Calculated properties

## BaAg2Te2 (barium silver telluride) in Pnma
r2SCAN+rVV10 results
mean atomic volume: 29.7 Å3/atom

## Mg4Pt3H4 in I4/mmm
r²SCAN results
mean atomic volume: 12.0 Å3/atom

## MgAl intermetallic in Pmma
r²SCAN results
mean atomic volume: 18.8 Å3/atom

## Mg2ZnS3 in Cc
r²SCAN results
mean atomic volume: 21.6 Å3/atom

## MoNb4Ge2P in I4/mcm
r²SCAN results
mean atomic volume: 15.8 Å3/atom

## OF2 in Aea2
r2SCAN+rVV10 results
mean atomic volume: 13.9 Å3/atom

## NaAl3(N3)N3 in Pmn21
r2SCAN+rVV10 results
mean atomic volume: 11.2 Å3/atom

## Ba3Hg3Sb4 in I-43d
r²SCAN results
mean atomic volume: 32.5 Å3/atom

## Li3C20Cl in Cmmm
r²SCAN results
mean atomic volume: 11.6 Å3/atom

## Sc5N4F in I4/m
r²SCAN results
mean atomic volume: 11.6 Å3/atom

## AlHf5N8 in F-43m
r²SCAN results
mean atomic volume: 12.7 Å3/atom

## zinc-blende InAs
rev-vdW-DF2 results
mean atomic volume: 29.0 Å3/atom
observed: volume = 27.79 Å³/atom (diffraction)